DFT results

Task: estimate the r²SCAN result for La2 Zn17 [R-3m].
Answer: energy of formation -0.30 eV/atom
Measurements on it find a formation enthalpy of -473.2 kJ/mol (powder, 298 K, solution calorimetry in liquid tin).

Task: estimate the r²SCAN result for H3 La1 Pd1 [Pm-3m].
Answer: density 7.28 g/cm³, energy above competing phases 66 meV/atom, cohesive energy 3.57 eV/atom and states at Fermi level 0.28 per eV per atom

Task: estimate the r²SCAN result for LiMgPdSn-type MnFeCoSi.
Answer: volume 10.8 Å³/atom

Task: estimate the r²SCAN result for Ag4 Ca1 Mg1 [Cmmm].
Answer: calculated band gap 0.00 eV

Task: estimate the GGA-PBEsol result for In1 La1 Rh1 [P-62m].
Answer: density 8.80 g/cm³ and states at Fermi level 0.83 per eV per atom

Task: estimate the GGA-PBEsol result for Ca1 Na1 O4 V1 [Cmcm].
Answer: net moment 0.00 μB/atom

Q: What does evGW0 from r²SCAN give for As1 Ba1 K1 [F-43m]?
A: The least direct gap by evGW0 is 2.44 eV.

Q: What does r²SCAN, from the optical spectrum give for Ba2Au [Pnma]?
A: The plasma energy of the free electrons is 2.31 eV.

Q: What does HSE give for Ca3GeN3 [R-3]?
A: The calculated band gap is 1.26 eV.

Q: What does r²SCAN give for filled β-cristobalite-type CsTaN2?
A: The energy of formation is -1.12 eV/atom.

Q: What does r²SCAN+rVV10 give for Cl2 In1 Tl1 [Fm-3m]?
A: The calculated band gap is 1.77 eV.

Q: What does HSE give for monoclinic Ba2BiTaO6?
A: The calculated band gap is 3.54 eV.
Measurements on Ba2BiTaO6 (R-3) find a band gap of 3.2 eV (film, 40 nm, optical absorption).

Q: What does r²SCAN give for Cu1 Ge1 Sn2 Sr1 [I4mm]?
A: The density is 6.46 g/cm³, the energy above competing phases is 52 meV/atom, the cohesive energy is 3.55 eV/atom and the states at Fermi level is 0.21 per eV per atom.

Task: estimate the r²SCAN result for Cl1 N1 O1 Sm2 [P3m1].
Answer: energy of formation -2.74 eV/atom

Q: What does HSE give for λ-Ta2O5?
A: The calculated least direct gap is 3.75 eV.
When Ta2O5 (Amm2) is measured, the band gap is 4.0 eV (powder, diffuse reflectance).

Q: What does GGA-PBEsol give for Cd2 Li1 Th1 [Fm-3m]?
A: The density is 8.15 g/cm³ and the states at Fermi level is 0.61 per eV per atom.

Task: estimate the r²SCAN+rVV10 result for Ga1 In1 S2 [P-1].
Answer: density 4.63 g/cm³ and cohesive energy 3.65 eV/atom

Task: estimate the r²SCAN+rVV10, from the Fermi surface result for NbTeSe [P3m1].
Answer: mean plasma frequency 3.72 eV

Task: estimate the TASK result for Ag1 Ga1 Se4 Si1 [I-4].
Answer: calculated band gap 2.80 eV
Experimentally, Ag1 Ga1 Se4 Si1 (orthorhombic) has a band gap of 2.42 eV (100 K).

Q: What does r²SCAN give for ZnGeS2 [Pnma]?
A: The electronic permittivity is 6.84, the lowest optical vibration at Γ is 28 cm⁻¹ and the highest vibration at Γ, with the longitudinal shift is 378 cm⁻¹.

Task: estimate the GGA-PBEsol result for C1 Mg2 O3 Ti2 [R-3m].
Answer: density 4.43 g/cm³ and states at Fermi level 0.26 per eV per atom

Task: estimate the Boltzmann equation in r²SCAN result for As1 Ba1 F1 Zn1 [P4/nmm].
Answer: mean lattice thermal conductivity at 300 K by the Boltzmann equation in r2SCAN 4.12 W/(m K)

Q: What does r²SCAN give for F23 Hg6 Na3 Sn4 [C2]?
A: The energy of formation is -2.31 eV/atom.

Task: estimate the HSE result for Na2 O2 [P63/mmc].
Answer: calculated least direct gap 3.90 eV

Task: estimate the r²SCAN result for Pd4 Th3 [R-3].
Answer: net moment 0.00 μB/atom

Q: What does r²SCAN give for CdSiN2 [I-42d]?
A: The volume is 11.8 Å³/atom.

Task: estimate the r²SCAN result for WO2 [Pbcn].
Answer: density 10.97 g/cm³, energy above competing phases 51 meV/atom, cohesive energy 6.60 eV/atom and states at Fermi level 0.17 per eV per atom
In the lab, WO2 (P21/c) shows a density of 10.8 g/cm³ and a cohesive energy of 6.71 eV per atom (heats of formation).

Task: estimate the r²SCAN with spin-orbit coupling result for H1 Se4 Ta2 [R3m].
Answer: mean spin splitting at the Fermi level in r2SCAN 209 meV

Q: What does r²SCAN give for B2 Rh3 Sr1 [P6/mmm]?
A: The resistivity at 300 K of a square wire 8 nm wide in r2SCAN is 27.0 μΩ cm.

Task: estimate the HSE result for Au1 O2 Sc1 [P63/mmc].
Answer: calculated least direct gap 2.97 eV

Task: estimate the r²SCAN result for Ca1 H1 Mg1 P1 [P4/nmm].
Answer: net moment 0.00 μB/atom

Task: estimate the GGA-PBEsol result for Ga1 Ge1 Sr1 [P3m1].
Answer: logarithmic mean energy of the phonons that couple 6.2 meV, London penetration depth without defects 75 nm, coherence length without defects 38 nm, spread of the superconducting gap over the Fermi surface 35 % and product of λ and the phonons' mean square energy 112 meV²